Simulation summary

monoclinic PbCdSn2Se4 in #12 was studied in DFT (r2SCAN), where its V/N equals 27.0 Å³ per atom.
tetragonal SrAl4 in #139 was studied in DFT (r2SCAN), where its V/N equals 21.9 Å³ per atom.
monoclinic V4PdPt in #10 was studied in PET-OMat-S (machine-learned potential), where its V/N equals 14.1 Å³ per atom.
Within DFT (PBEsol), monoclinic SiGeC3 in #8 is found to have a V/N of 10.2 Å³ per atom.
trigonal NiCu3Al2 in #164 was studied in vdW-DF-cx, where its V/N equals 12.5 Å³ per atom.
monoclinic BaSnAs in #11 was studied in DFT (PBEsol) (remark: doubtful: it relaxed to a cell whose proportions differ from the given one's by over 8%), where its V/N equals 31.4 Å³ per atom.
rhombohedral Ba2AgCu in #160 (-2% biaxial strain in the (11-20) plane) was studied in DFT (LDA), where its V/N equals 32.8 Å³ per atom.
In experiments on unstrained TaO (Fm-3m), the volume is 10.81 Å³/atom (diffraction). Within DFT (r2SCAN), tetragonal TaO in #129 (+1.2% uniaxial strain along [001]) is found to have a V/N of 11.5 Å³ per atom.